Simulation summary

Au2InSn (P-6m2) by DFT-LDA => formation enthalpy -0.25 eV per atom
AuSn2 (Fm-3m) by PW91 => formation enthalpy -0.11 eV per atom; vs experiment: AuSn2 (Pbca): formation enthalpy = -42.5 kJ/mol (by solution calorimetry)
Hf2ZrC2N (P-3m1) by GGA-PBE => formation enthalpy -1.27 eV per atom
NbTiN2 (R3m, rhombohedral) by r2SCAN meta-GGA => formation enthalpy -1.27 eV per atom
WMoGe2Si2 (P4/mmm, tetragonal) by optB88-vdW => formation enthalpy -0.06 eV per atom
Ga3N2P (Imm2, orthorhombic) by PBE+D3(BJ) (remark: doubtful: it includes the strain energy of another functional's geometry) => formation enthalpy -0.38 eV per atom
BaSrMo2O8 (I-4) by GGA-PBEsol => formation enthalpy -2.63 eV per atom
Ni3Cu3Sn2 (P-6m2, hexagonal) by r2SCAN meta-GGA => formation enthalpy -0.05 eV per atom